compound, symmetry, system, functional, remark, volume [Å³ per atom], experiment
AlIn2BAs4, #38, +1.5% biaxial strain parallel to (001), MACE-MPA-0+D3(BJ) (machine-learned potential), -, 23.5, -
Sn3TeS3Se2, #156, -, vdW-DF2, -, 28.9, -
Ga2AlN2P, Imm2, -, r²SCAN, -, 13.7, -
Hg4CdMgTe6, #156, +1.5% biaxial strain parallel to (0001), HSE, -, 35.8, -
NbLa3O7, #63, -, r²SCAN, -, 15.0, volume 15.01 Å³/atom (diffraction)
RuCa4, #221, -, r²SCAN, -, 34.6, -
InGaB2Sb4, Amm2, -, HISS, -, 24.0, -
TiTa4Mo, C2/m, +1.5% uniaxial strain along [100], HSE, -, 17.5, -
Fe6SbSi, P4/mmm, -, SOGGA11, -, 12.8, -
anatase TiO2, I41/amd, +1.6% biaxial strain in the (001) plane, GFN1-xTB (tight binding), -, 10.3, "unstrained TiO2 (I41/amd): volume 11.37 Å³/atom (298 K, diffraction)"
YRbSeTe, #160, -, r²SCAN, -, 34.0, -
GeSi5, #44, -, Tersoff (force field), -, 20.4, -
Zn2BeHgS4, #160, -, PET-OMat-S (machine-learned potential), -, 20.2, -
Ti2CN4, P-3m1, -, vdW-DF, -, 11.0, -
LiY2AuO2Te2, P-4m2, -, MACE-MPA-0 (machine-learned potential), -, 20.1, -
TaYSbO, #129, -, WC, -, 19.2, -
ordered Mg0.5Zn0.5S0.25Se0.75, #156, [11-20] axis strained uniaxially by +2%, SevenNet-0 (machine-learned potential), -, 24.6, -
NiSrP, #187, -, rMS-RPBEl, -, 20.3, -
Ni3RuGe2, #99, -, GGA-PBEsol, -, 12.4, -
ZrRb2ClI2Br3, #42, -, r²SCAN, -, 37.5, -
Cu2CaSiS4, #121, [100] axis strained uniaxially by +1.6%, r2SCAN+D3(BJ), -, 19.1, -
InNaCs2Br6, #225, -, r2SCAN+D3(BJ)-ATM, -, 34.2, -
AuZnSr2Ba2, #115, -, MACE-MPA-0 (machine-learned potential), -, 42.6, -
MoYO3, #62, [001] axis strained uniaxially by +2.4%, HSE, not the ground state, 12.3, -